Calculated properties

DFT (r2SCAN) predicts that tetrataenite (NiFe) (remark: without LO-TO splitting) has an ω_max(Γ) of 306 cm^-1.
MACE-MPA-0 (machine-learned potential) gives antiferrodistortive SrTiO3 (remark: without LO-TO splitting) an ω_max(Γ) of 801 cm^-1. As measured, SrTiO3 (cubic perovskite, Pm-3m) has a highest zone-centre phonon of 546.1 cm⁻¹ (single crystal, 300 K, FTIR reflectivity).